According to r²SCANh, ordered Ba0.5Sr0.5AgP [P-3m1, No. 164] has a volume of 24.6 Å³/atom.

According to PET-OMat-S (machine-learned potential), PbCdSSe [P3m1, No. 156] has a shear modulus (Hill average) of 16.02 GPa, a Young's modulus (Hill average) of 42.54 GPa, an elastic constant C11 of 66.89 GPa, an elastic constant C12 of 29.35 GPa, an elastic constant C13 of 29.11 GPa and an elastic constant C33 of 62.22 GPa.

According to SCAN+rVV10, Li2ScO6Cl [R-3, No. 148] has a volume of 9.0 Å³/atom.

According to MACE-MPA-0 (machine-learned potential), RuCu2Ag [P3m1, No. 156] (remark: without LO-TO splitting) has a highest zone-center phonon of 209 cm-1.

According to HSE06, LiInP [P-3m1] has a theoretical band gap of 1.00 eV.

At the PBEsol level, D019 Fe3Sn [P63/mmc] (+0.5% uniaxial strain along [1-100]) shows a magnetic moment of 1.64 μB/atom. When Fe3Sn (P63/mmc) is measured, the net moment is 1.7 μB/atom (at 2 K, by SQUID magnetometry, on a single crystal).

At the PET-OMat-S (machine-learned potential) level, TaAu [Cmcm, No. 63] shows a formation energy of -0.02 eV/atom.

At the PBEsol level, ordered Ta0.5Nb0.5Pt4 [P4/m, No. 83] shows a formation energy of -0.55 eV/atom.

At the AM05 level, TaMo3CN [Imm2, No. 44] shows a density of states within about 0.2 eV of the Fermi level of 0.408 states/eV per atom.

According to PET-MAD-S 1.6 (machine-learned potential), FrLi3S2 [P-3m1, No. 164] (+1% biaxial strain in the (10-10) plane) has a volume of 33.8 Å³/atom.

At the optB88-vdW level, Ga5AlN6 [Cmmm, No. 65] shows a theoretical smallest direct gap of 1.399 eV.

At the PBEsol level, ordered Mg0.5Zn0.5O [P6_3mc, No. 186] (at 1.5 GPa) shows a theoretical band gap of 1.68 eV. Experiment gives Mg0.5Zn0.5O (alloy) a band gap of 4.5 eV (film).

At the optPBE-vdW level, orthorhombic silicon disulfide [Ibam, No. 72] (-3% uniaxial strain along [100]) shows a lowest optical phonon at the zone centre (negative if imaginary) of 84.26 cm⁻¹.

According to PBEsol, K2LiScI5Br [Cm, No. 8] (remark: doubtful) has a hole mass (harmonic mean over directions) of 1.058 m_e.

At the PBEsol level, RbK2Cl3 [P-3m1, No. 164] shows a formation energy of -1.98 eV/atom.

At the r2SCAN level, InAl2P2As [I-4m2, No. 119] (-2.4% uniaxial strain along [110]) shows an energy relative to the unstrained cell of 3.142 meV/atom and a uniaxial stress, positive in tension of -1.769 GPa.

According to PBEsol, NiRh2Zn3 [P4/mmm, No. 123] has a resistivity times mean free path, ρλ (in the basal plane) of 8.901 10⁻¹⁶ Ω m², a resistivity times mean free path, ρλ (along c) of 13.58 10⁻¹⁶ Ω m², a Poisson's ratio (Hill average) of 0.318, a longitudinal speed of sound in a polycrystal of 5.399 km/s, a transverse speed of sound in a polycrystal of 2.788 km/s and an elastic Debye temperature of 399.4 K.

According to HSE06, SrPt2Zn3 [P6/mmm] has a density of states within about 0.2 eV of the Fermi level of 0.322 states/eV per atom, a shear modulus (Hill average) of 42.14 GPa, a Young's modulus (Hill average) of 110.3 GPa, an elastic constant C11 of 133.5 GPa, an elastic constant C12 of 51.60 GPa and an elastic constant C13 of 83.08 GPa.

According to MS-PBEl, FeSnF6 [R-3, No. 148] has a magnetic moment of 0.50 μB/atom.

According to r2SCAN, W2Nb [Cmcm, No. 63] (-1.2% biaxial strain in the (100) plane) (remark: without LO-TO splitting) has a highest zone-center phonon of 269 cm-1.

At the r2SCAN level, silicon phosphide (SiP) [I4mm, No. 107] shows a volume of 16.0 Å³/atom. Experiment gives SiP (Cmc21) a volume of 20.64 Å³/atom (293 K, diffraction).

According to HISS, SrSnS3 [Pnma, No. 62] has a theoretical band gap of 1.73 eV.

According to AM05, thortveitite-type scandium pyrogermanate [C2/m, No. 12] (+3% biaxial strain in the (100) plane, other dimensions held) has a theoretical band gap of 3.96 eV.

According to optB86b-vdW, Sc3NbN4 [Cmmm, No. 65] has a density of states within about 0.2 eV of the Fermi level of 0.251 states/eV per atom.

At the PET-OMAD-S (machine-learned potential) level, Zr4BiAs3Se4 [Cm, No. 8] shows a bulk modulus of 83 GPa.

At the r²SCAN+rVV10 level, TiNb5Al2C4 [P3m1, No. 156] shows a density of states within about 0.4 eV of the Fermi level of 0.301 states/eV per atom.

According to SCAN0, CsNa2P [R-3m, No. 166] (on the lattice of CsNa2As) has a theoretical band gap of 1.58 eV.

At the HSE06 level, K2MgGeS4 [I-42m, No. 121] (remark: doubtful) shows a hole mass (harmonic mean over directions) of 0.998 m_e.

At the r2SCAN level, HfTa3Cr8 [P-4m2, No. 115] shows a lowest optical phonon at the zone centre (negative if imaginary) of 112.1 cm⁻¹.

At the LDA level, MgZrPdAg [F-43m, No. 216] shows a density of states within about 0.2 eV of the Fermi level of 0.763 states/eV per atom and a mean Fermi velocity of 4.042 10⁵ m/s.

According to PBEsol+DMFT, PtNiAl2 [Fm-3m, No. 225] has a largest lasting moment of a d shell in the paramagnet of 0.052 μB, a largest instantaneous moment of a d shell of 0.924 μB and a mass enhancement of the quasiparticles of 1.127.

At the optPBE-vdW level, ordered Ga0.75Al0.25P0.5Sb0.5 [Pmm2, No. 25] shows a formation energy of -0.27 eV/atom.